formula, space group, case, functional, result, experiment
ZrNbP, Pnma, -, DFT (PBE), net magnetic moment μ 0.00 Bohr magnetons per atom, -
ScRu₂B₃, Cmcm, -, DFT (PBE), net magnetic moment μ 0.00 Bohr magnetons per atom, -
AcCl₂F, P6₃/mmc, -, rev-vdW-DF2, average volume per atom 25.2 Å³ per atom, -
Lu₂Pt₂In, P4/mbm, -, DFT (PBE), net magnetic moment μ 0.00 Bohr magnetons per atom, -
Na₂YbCdSb₂, Pmc2₁, -, HSE06 hybrid DFT, theoretical band gap 0.80 eV, -
CrO₃, Ama2, NSP calculation, r2SCAN meta-GGA, average volume per atom 14.7 Å³ per atom, CrO3 (Ama2): volume = 14.71 Å³/atom (diffraction)
CuIrS3, Cmc21, -, r2SCAN meta-GGA, bulk elastic modulus 139 GPa, -
ScCoSi₂, R-3m, -, r2SCAN meta-GGA, average volume per atom 14.5 Å³ per atom, -
Ca5In2Te3Cl10, R-3m, -, r2SCAN+rVV10, net magnetic moment μ 0.00 Bohr magnetons per atom, -
NiBN, R3m, -, r2SCAN meta-GGA, site magnetic moment (max.) 0.94 μ_B; magnetization 0.36 T; magnitude of the spin polarisation P at the Fermi energy 69 %; energy gain of the FM state over the most stable alternative spin configuration 0.0 meV per magnetic atom, -
LiCoNi₃Si₃, R3, -, DFT (PBE), net magnetic moment μ 0.00 Bohr magnetons per atom, -
LiBaInP2, C2/m, -, DFT (PBE), average volume per atom 25.1 Å³ per atom, -